Q: What does r2SCAN meta-GGA give for γ-Y₂Si₂O₇ [P2₁/c]?
A: The computed direct band gap is 5.68 eV.

Task: estimate the r2SCANh result for 27R-SiC.
Answer: computed direct band gap 4.24 eV, mass per unit volume 3.24 g cm⁻³ and decomposition energy (negative if stable) -316 meV atom⁻¹
When SiC (R3m) is measured, the density is 3.21 g/cm³ (27R). When SiC (3C, F-43m) is measured, the smallest direct gap is 6.0 eV (298 K).

Q: What does HSE06 hybrid DFT give for CuTlS [P4/nmm]?
A: The computed direct band gap is 1.54 eV.

Q: What does HSE06 hybrid DFT give for spinel Al₂CdO₄?
A: The computed direct band gap is 4.49 eV.

Task: estimate the HSE06 hybrid DFT result for SrSn2P2 [R-3m].
Answer: computed direct band gap 0.23 eV, mass per unit volume 4.93 g cm⁻³ and decomposition energy (negative if stable) 0 meV atom⁻¹

Task: estimate the HSE06 hybrid DFT result for GeSiBr [P6₃/mmc].
Answer: computed direct band gap 1.38 eV

Q: What does HSE06 hybrid DFT give for Hg6CdAs4Br6 [Pa-3]?
A: The computed direct band gap is 2.46 eV.

Q: What does HSE06+D3 give for Ga₆W₇P₆O₂₄Te₁₄ [P3]?
A: The computed direct band gap is 1.80 eV, the mass per unit volume is 6.38 g cm⁻³ and the decomposition energy (negative if stable) is 71 meV atom⁻¹.

Q: What does HSE06 hybrid DFT give for HgMg₃As₁₆ [C2]?
A: The computed direct band gap is 0.82 eV.

Task: estimate the HSE06 hybrid DFT result for GaAl3N4 [P-43m].
Answer: computed direct band gap 4.63 eV
Measurements on Al0.75Ga0.25N (alloy, wurtzite, P63mc) find a band gap of 5.25 eV (film, 300 K, deep-UV photoluminescence).

Task: estimate the HSE06 hybrid DFT result for CdZnAs4 [P21/c].
Answer: computed direct band gap 0.97 eV

Task: estimate the HSE06 hybrid DFT result for NdSi₃O [P3̄m1] (remark: 4f levels left out).
Answer: computed direct band gap 1.40 eV

Q: What does HSE06 hybrid DFT give for Cu₂Pb₅Se₆ [Cm]?
A: The computed direct band gap is 1.01 eV, the mass per unit volume is 7.61 g cm⁻³ and the decomposition energy (negative if stable) is 19 meV atom⁻¹.

Q: What does HSE06 hybrid DFT give for RuPtSb6 [C2/m]?
A: The computed direct band gap is 0.08 eV.

Q: What does r2SCAN meta-GGA give for Ga₂TeSeCl₂ [P2₁]?
A: The computed direct band gap is 2.93 eV.

Task: estimate the HSE06 hybrid DFT result for AgGaTe2 [Pna21].
Answer: computed direct band gap 1.29 eV, mass per unit volume 5.81 g cm⁻³ and decomposition energy (negative if stable) -57 meV atom⁻¹
When AgGaTe2 (chalcopyrite, I-42d) is measured, the band gap is 1.32 eV (direct) and the density is 6.08 g/cm³ (298 K).

Task: estimate the HSE06 hybrid DFT result for Na₂Si₂O₅ [Pbcn].
Answer: computed direct band gap 6.45 eV

Task: estimate the HSE06 hybrid DFT result for pyrochlore Pt₂Sm₂O₇ (remark: 4f levels left out).
Answer: computed direct band gap 3.34 eV

Q: What does HSE06 hybrid DFT give for Ag3VSe4 [P-43m]?
A: The computed direct band gap is 1.80 eV.

Task: estimate the HSE06 hybrid DFT result for Sn₄PbZnNa₂ [P1].
Answer: computed direct band gap 0.73 eV

Q: What does HSE06 hybrid DFT give for InS [Pbca]?
A: The computed direct band gap is 2.65 eV.
As measured, InS (Pnnm) has a smallest direct gap of 2.45 eV (single crystal, 290 K, electroreflectance).

Task: estimate the HSE06 hybrid DFT result for Ta₂BaO₆ [P4/mmm].
Answer: computed direct band gap 4.01 eV
When Ta2BaO6 (tetragonal, P4/mbm) is measured, the band gap is 3.8 eV.

Q: What does HSE06 hybrid DFT give for WYN₃ [Pnma]?
A: The computed direct band gap is 3.20 eV.

Task: estimate the HSE06 hybrid DFT result for Gd₂SrO₄ [Pnma].
Answer: computed direct band gap 5.07 eV and computed Eg^SOC 5.04 eV